LaBiAl2O6 [Imm2], [100] axis strained uniaxially by -3%; SevenNet-0 (machine-learned potential); V/N: 11.1 Å^3/atom
LuMoO4F [P-1]; r2SCAN; calculated band gap: 4.32 eV
FePb2 [I4/mcm]; r2SCAN (remark: without LO-TO splitting); highest Γ-point phonon frequency: 152 cm-1
AlNb4 [I4/m], same cell size and shape as AlW4; r2SCAN (remark: without LO-TO splitting); highest Γ-point phonon frequency: 338 cm-1
ZnNi2V2O8 [Cmce]; PBEsol; Poisson's ratio from the Hill-averaged bulk and shear moduli: 0.307; aggregate compressional wave velocity VP: 6.641 km s⁻¹; transverse wave speed cT in a polycrystalline solid: 3.507 km s⁻¹; θD^el: 532.7 K
Nb3Mo3SnGe [R3]; HSE06 (remark: doubtful: it includes the strain energy of another functional's geometry); E_f: -0.27 eV atom⁻¹
Pd6AgAu3Sn2 [Cm]; PET-MAD-S 1.6 (machine-learned potential); wavenumber of the lowest-lying optical phonon at the Brillouin zone centre (negative if imaginary): 54.11 cm-1
TaNbNi [Cmmm]; HSE06; calculated band gap: 0.00 eV
ZrRuAuZn [I-4m2]; r2SCAN; electronic DOS in a window of about ±0.2 eV centered on the Fermi energy: 0.366 states/eV per atom; ⟨vF⟩: 6.077 10⁵ m/s; direction-averaged Drude plasma frequency: 4.818 eV; ωp (basal plane): 2.891 eV; intraband plasma frequency ωp (E ∥ c): 7.274 eV; mean ρ0 × λ over crystal directions: 13.82 10⁻¹⁶ Ω m²
TaBiO5 [P4/n]; PBEsol; E_f: -1.68 eV atom⁻¹
zinc-blende SiGe [F-43m], +2.25% uniaxial strain along [110]; WC; V/N: 21.7 Å^3/atom
rock-salt SnSe [Fm-3m], -4.5% uniaxial strain along [111], other dimensions held; optPBE-vdW; energy difference ΔE with respect to the unstrained lattice: 13.31 meV/atom; uniaxial stress (tension positive): -3.373 GPa
Hf2ZrTi3N6 [C2/m]; HSE03+SOC; V/N: 10.5 Å^3/atom
Ba2InO3Br [P4/nmm], under biaxial strain of -1% in the (001) plane; PET-OMat-S (machine-learned potential); V/N: 21.0 Å^3/atom
BaCaRh2Ge2 [P4mm]; r2SCAN; electronic DOS in a window of about ±0.2 eV centered on the Fermi energy: 0.507 states/eV per atom; direction-averaged Drude plasma frequency: 2.887 eV; ωp (basal plane): 2.699 eV; intraband plasma frequency ωp (E ∥ c): 3.231 eV; mean ρ0 × λ over crystal directions: 26.11 10⁻¹⁶ Ω m²; resistivity–mean free path product in the basal plane: 29.87 10⁻¹⁶ Ω m²
InAl5As3P3 [P3m1], under biaxial strain of -1% in the (0001) plane; HSE06; lattice strain Δd/d0 of the (0001) planes: 0.522 %
cadmium thiogallate (CdGa2S4); r2SCAN; V/N: 22.8 Å^3/atom [measured: volume 22.37 Å³/atom (diffraction)]
Fr2WOCl5 [I4mm], under biaxial strain of +3% in the (001) plane; r2SCAN; wavenumber of the lowest-lying optical phonon at the Brillouin zone centre (negative if imaginary): 19.62 cm-1
ordered Hf0.5Ti0.5PdW [Imm2], [010] axis strained uniaxially by +2.25%; HSE06; V/N: 17.2 Å^3/atom
ordered In0.25Ga0.75P0.25Sb0.5As0.25 [Pmm2], [001] axis strained uniaxially by -2%; LDA; V/N: 25.3 Å^3/atom
BaTa2O6 (barium metatantalate) [P-31m]; LDA; elastic stiffness constant C13: 58.51 GPa; elastic stiffness constant C33: 97.22 GPa; elastic stiffness constant C44: 37.07 GPa; Poisson's ratio from the Hill-averaged bulk and shear moduli: 0.324; aggregate compressional wave velocity VP: 4.639 km s⁻¹; transverse wave speed cT in a polycrystalline solid: 2.365 km s⁻¹
ordered ZnSe0.25S0.5Te0.25 [I-4], under biaxial strain of +2% in the (100) plane; LDA; calculated lowest direct bandgap: 1.151 eV
LiCa2PO [P4/mmm]; rMS-RPBEl; E_f: -1.68 eV atom⁻¹
SiHF3 [Cmc21], at 4.5 GPa; SevenNet-0+D3(BJ) (machine-learned potential); wavenumber of the lowest-lying optical phonon at the Brillouin zone centre (negative if imaginary): 40.79 cm-1
YSeF [P4/nmm]; r2SCAN; harmonic average of the effective mass of holes over crystal directions: 0.458 m₀
B4P2AsSb [P-4m2], [001] axis strained uniaxially by -3%; r2SCAN; lattice parameter a: 3.390 Å; length of lattice vector c: 9.316 Å; mass density: 4.683 g/cc; average distance from each atom to its closest neighbor: 2.025 Å; minimum distance from B to its nearest neighbors: 1.986 Å; maximum first-shell B–neighbour separation r_max: 2.189 Å
ordered LiCd0.5Zn0.5Sb [R3m]; HSE06; electron effective mass: 0.09 m₀
Sr4BiMoH4 [Cmmm]; HISS; electronic DOS in a window of about ±0.4 eV centered on the Fermi energy: 0.139 states/eV per atom; spin polarisation near the Fermi level: 18.00 %; highest Γ-point phonon frequency of the simulation cell: 1008 cm-1; maximum spin magnetic moment on a single atom: 4.546 Bohr magnetons
Be3Zn2SeTe4 [R3m], -1.5% uniaxial strain along [11-20]; SG4; energy difference ΔE with respect to the unstrained lattice: 1.500 meV/atom; uniaxial stress (tension positive): -1.351 GPa
OsOCl2 [Immm]; LDA (remark: doubtful: it includes the strain energy of another functional's geometry); E_f: -0.95 eV atom⁻¹
MgPt6Si [P4/mmm]; HSE06; E_f: -0.60 eV atom⁻¹
Cr2CSn [P6_3/mmc], same cell size and shape as V2CSn; SevenNet-0 (machine-learned potential) (remark: without LO-TO splitting); highest Γ-point phonon frequency: 562 cm-1